First-principles data

Calculations on Heusler-type Mn3Si with DFT-LDA yield a spin moment of Mn of 1.68 μB. Experiment gives it an ordered moment of 0.2 μB (Heusler type, for Mn, Mn II site, approximate).

Calculations on B2 CoAl with PET-OMATPES (a learned potential that was trained on r²SCAN), at its own relaxed structure and not DFT's yield a formation energy of -0.6 eV per atom. As measured, it has a formation enthalpy of -26 kcal/mol (298 K).

Calculations on MnGeO3 (Pbca, orthorhombic) with rVV10 yield a formation energy of -1.6 eV per atom.

Calculations on Ti2InC MAX phase with rev-vdW-DF2 yield an elastic constant C33 of 254 GPa, an elastic constant C44 of 89.2 GPa and an elastic constant C66 of 111 GPa.

With r²SCAN0, we obtain for AlCl3 (C2/m, monoclinic) a calculated band gap of 8.0 eV.

Calculations on OsO2 (P4_2/mnm, tetragonal) with B3LYP yield a calculated least direct gap of 0.70 eV.

Calculations on antifluorite Mg2Ge (Fm-3m) with BLYP yield an electronic permittivity of 17.0. Experiment gives Mg2Ge (Fm-3m) an electronic permittivity of 13.9.

With r²SCAN+D3, we obtain for GaMo4S8 (F-43m, cubic) a magnetic moment of 0.1 μB per atom.

Calculations on BaMnF4 (Cmc2_1, orthorhombic) with GGA-PBEsol yield a calculated band gap of 2.5 eV.

With HISS, we obtain for Na6Si3OS8 (P2_1/c, monoclinic) (based on the r2SCAN crystal structure) a calculated band gap of 5.2 eV. Measurements on Na6Si3OS8 (monoclinic) find a band gap of 3.57 eV.

With HSEsol, we obtain for scheelite CaWO4 a calculated band gap of 5.8 eV.

With r²SCAN+rVV10, we obtain for USi2 (I41/amd) a lattice constant a of 3.932 Å and a lattice constant c of 14.378 Å. As measured, it has a = 3.922, c = 14.154 Å (diffraction).

With HSEsol, we obtain for V2AlC MAX phase (P6_3/mmc, hexagonal) a bulk modulus of 205 GPa. In experiments on it, the bulk modulus is 152 GPa (sound velocities).

Calculations on cubic Laves phase ZrMo2 with HSE06 hybrid DFT yield a lattice constant a of 7.549 Å. Experiment gives it a = 7.598 Å (Laves).

With CAM-B3LYP, we obtain for β-GaS (P6_3/mmc, hexagonal) (using the r2SCAN-rVV10 relaxed structure) a calculated least direct gap of 5.35 eV. Measurements on it find a smallest direct gap of 2.83 eV (single crystal, 298 K, peak position, possibly excitonic, reflection peak).

Calculations on EuCdGeS4 (Ama2, orthorhombic) (based on the r2SCAN crystal structure) with HSE06 hybrid DFT yield a calculated band gap of 2.1 eV. Experimentally, it has a band gap of 2.5 eV.